We ran PBE+D3(BJ) on SnPt2S6 (P-31m) and found that its softest optical mode frequency at q = 0 (negative if unstable) is 82.17 cm-1.
We ran HSE06@PBE on M'-yttrium orthotantalate ([010]–[100] shear strain: +6.75%) (remark: doubtful: the step to a band edge, which was taken from another method's bands, may not hold here) and found that its calculated band-gap energy is 6.0 eV. Experiment gives YTaO4 (P2/c) an optical gap of 5.1 eV (at an unstated temperature, from absorption and luminescence, on a powder).
We ran PBEsol on Fe6CoPd (No. 38) ([100]–[010] shear strain: +2.25%) and found that its DOS within ~0.2 eV of EF is 0.768 states/eV per atom, its spin polarisation near the Fermi level is -53.11 %, its maximum site-projected spin moment is 2.711 Bohr magnetons, its energy relative to the unstrained structure is 2.435 meV/atom and its shear stress τ is 2.984 GPa.
When thortveitite-type In2Ge2O7 (C2/m) (+3% biaxial strain in the (001) plane) is calculated with HSE06@PBE, the calculated minimum direct energy gap is 3.473 eV. In the lab, unstrained In2Ge2O7 (C2/m) shows a band gap of 4.43 eV.